First-principles data

r2SCAN gives RhPt2Sn (P4/mmm) (remark: without LO-TO splitting) a highest zone-center phonon of 200 cm⁻¹.
LDA gives Ba2Sc2O5 (P4/mmm) (at 3 GPa) (remark: without LO-TO splitting) a highest zone-center phonon of 789 cm⁻¹.
LDA gives anti-CdI2-type Ti2O (P-3m1) (-1% uniaxial strain along [1-100]) (remark: without LO-TO splitting) a highest zone-center phonon of 534 cm⁻¹.
AM05 gives AlCuAu2 (P4/mmm) (remark: without LO-TO splitting) a highest zone-center phonon of 229 cm⁻¹.
PBEsol predicts that Sn3Ge5 (P-4m2) (remark: without LO-TO splitting) has a highest zone-center phonon of 249 cm⁻¹.
HSE06 predicts that In4SbBi3 (P-43m) (remark: without LO-TO splitting) has a highest zone-center phonon of 162 cm⁻¹.
PET-OMat-S (machine-learned potential) gives HfNbC2 (R3m) (remark: without LO-TO splitting) a highest zone-center phonon of 663 cm⁻¹.
PBEsol predicts that wurtzite boron phosphide (remark: without LO-TO splitting) has a highest zone-center phonon of 808 cm⁻¹. In the lab, BP (zinc blende, F-43m) shows a highest zone-centre phonon of 794 cm⁻¹ (300 K, Raman scattering).
r2SCAN+rVV10 predicts that Tl3TeBr (C2/m) (remark: without LO-TO splitting) has a highest zone-center phonon of 109 cm⁻¹.
PET-MAD-S 1.6 (machine-learned potential) predicts that BaB2SiTe6 (P1) (at the lattice parameters of BaB2SiSe6) (remark: without LO-TO splitting) has a highest zone-center phonon of 632 cm⁻¹.
MACE-MPA-0 (machine-learned potential) predicts that PdIn (Pm-3m) (remark: without LO-TO splitting) has a highest zone-center phonon of 131 cm⁻¹.
HSE06 predicts that W3Ti (Immm) (at the lattice parameters of TiCr3) (remark: without LO-TO splitting) has a highest zone-center phonon of 448 cm⁻¹.